Simulation summary

CaMgMnN2 (calcium magnesium manganese nitride) [P2_1/m]
functional: r2SCAN meta-GGA
V/N: 13 Å3/atom

RbV2HTe2 [P4/mmm]
functional: r²SCAN+rVV10
V/N: 23 Å3/atom

Fe2ClF5 [Imm2]
functional: r²SCAN+rVV10
V/N: 14 Å3/atom

Cs2RbHgF5 (cesium rubidium mercury fluoride) [I4/mcm]
functional: r2SCAN meta-GGA
V/N: 23 Å3/atom

NaCrON [I212121]
functional: r²SCAN+rVV10
V/N: 13 Å3/atom

MoMn [Pm-3m]
functional: r2SCAN meta-GGA
V/N: 14 Å3/atom

L12 ScPd3 [Pm-3m]
functional: DFT (PBE)
V/N: 16 Å3/atom
experiment: volume = 15.79 Å³/atom (diffraction)

K2Cu9S8 (potassium copper sulfide) [Immm]
functional: r2SCAN meta-GGA
V/N: 18 Å3/atom

intermetallic Ni9Al7 [Pm-3m], spin-restricted
functional: DFT (PBE)
V/N: 12 Å3/atom

KNbMoO6 (potassium niobium molybdenum oxide) [Pm]
functional: r2SCAN meta-GGA
V/N: 13 Å3/atom

cadmium cyanamide [P-6m2]
functional: r²SCAN+rVV10
V/N: 13 Å3/atom
experiment: CdCN2 (R-3m): volume = 13.10 Å³/atom (diffraction)

LiAu3S2 [Ibam]
functional: r²SCAN+rVV10
V/N: 21 Å3/atom